Simulation summary

Formula	Space group	Theory	Result	experiment
YFe2GeSi	I4mm	r2SCAN meta-GGA	compression modulus 120 GPa	-
NiSnTe	Pmn2_1	r2SCAN meta-GGA	mismatch between the occupied Ni d states and those of Cu 0.73 eV	-
CsLuO2	R-3m	r2SCAN meta-GGA	ρ 7.93 g cm⁻³; energy relative to competing phases 0 meV/atom; E_coh 5.50 eV per atom	CsLuO2 (phase not stated): density 7.8 g/cm³
TlTaTe3	P6_3/mmc	r2SCAN meta-GGA	V/N 33.0 Å^3/atom	-
Cl2O4	Pnma	r2SCAN+D4	magnetic moment per atom 0.00 μB/atom	-
MnPdTe4	C2/m	r2SCAN+rVV10	magnetic moment per atom 0.00 μB/atom	-
Ba2NiTiS4	Fddd	DFT (PBE)	E_f -1.57 eV per atom	-
Gd2Mn7Bi9	P-3m1	r2SCAN+rVV10	V/N 25.6 Å^3/atom	-
SeO2Cl2	P2_1/c	r2SCAN+D4	ρ 2.87 g cm⁻³; energy relative to competing phases 125 meV/atom	-
YSc3O5	Cmcm	DFT (PBE)	E_f -3.22 eV per atom	-
Zr4Rh7Si6	Im-3m	r2SCAN meta-GGA	V/N 15.3 Å^3/atom	-
Sr2Cu(OH)6	P2_1/c	r2SCAN+rVV10	E_f -1.65 eV per atom	-
CuP2	Pca2_1	HSE06 hybrid DFT	V/N 16.5 Å^3/atom	CuP2 (P21/c): volume 16.14 Å³/atom (diffraction)
KCoFe3O7	P3	r2SCAN+U	V/N 13.0 Å^3/atom	-
Rb3YF6	P-31c	r2SCAN meta-GGA	E_f -3.54 eV per atom	-
Li6Ca3Mg2O8	R-3m	r2SCAN meta-GGA	ρ 2.94 g cm⁻³; energy relative to competing phases 51 meV/atom; E_coh 4.73 eV per atom	-